Computed values

Task: estimate the r2SCAN, from the Fermi surface result for V6IrAl (space group Pm-3).
Answer: directionally averaged Drude plasma energy 3.00 eV

Task: estimate the HSE06 result for Ba3Ga2N4 (space group Pnna).
Answer: atomic volume 18.1 Å³/atom
Experimentally, it has a volume of 18.23 Å³/atom (diffraction).

Task: estimate the r²SCAN result for a neutral missing Te atom (VTe) in Al2SiTe (space group C2/m) (Te-rich conditions).
Answer: formation energy E_f 3.26 eV

Q: What does r²SCAN give for Hf5ZrN4 (space group C2/m)?
A: The equilibrium crystal shape (ECS) elongation is 1.03, the flatness of the equilibrium crystal shape is 1.028, the surface area fraction of the dominant form on the equilibrium crystal shape is 60 %, the weighted surface energy of the Wulff shape is 1.77 J/m², the E_form (5 nm NP) is -1.314 eV/atom and the equilibrium morphology sphericity is 0.84.

Q: What does r2SCAN+rVV10 give for CaPbSe2 (space group R-3m)?
A: The G-modulus is 32 GPa and the Young's modulus is 80 GPa.

Q: What does PBEsol give for a neutral Sr vacancy in SrPdGa3 (space group Cmcm)?
A: The change in net spin moment caused by a single vacancy is 0.00 Bohr magnetons.

Q: What does HSE06 give for cobalt antimony sulfide (space group P2_13)?
A: The theoretical band gap Eg is 1.40 eV.
Experimentally, CoSbS (Pbca) has a band gap of 0.69 eV (polycrystal, Arrhenius slope of the intrinsic resistivity above 700 K).

Q: What does optB86b-vdW give for monoclinic germanium arsenide (space group C2/m)?
A: The crystallographic density Dx is 5.23 g/cm3 and the ΔE vs. competing phases is -10 meV per atom.
Measurements on it find a density of 5.37 g/cm³ (SiAs type, directly measured density).

Q: What does r2SCAN+rVV10 give for Cu2BeSiTe4 (space group I-4)?
A: The atomic volume is 24.8 Å³/atom.

Task: estimate the the study of a defect (r2SCAN+rVV10, against HSE06's band edges) result for a Tl dopant on a Mg site (TlMg) in magnesium telluride (space group F-43m).
Answer: E_form (mid-gap Fermi level, growth conditions favoring the defect) 0.88 eV

Task: estimate the r²SCAN result for a (115)-oriented surface of HfNi15Sn4 (space group P4/mmm).
Answer: adsorption energy of H2O calculated with the r²SCAN functional -1.01 eV, adsorption energy of NH3 calculated with the r²SCAN functional -1.25 eV and r2SCAN adsorption energy difference (H2O minus NH3) 0.233 eV

Q: What does r²SCAN give for a neutral missing N atom (VN) in Lu4InN3 (space group P6_3/mmc) (N-rich conditions)?
A: The formation energy E_f is 4.86 eV.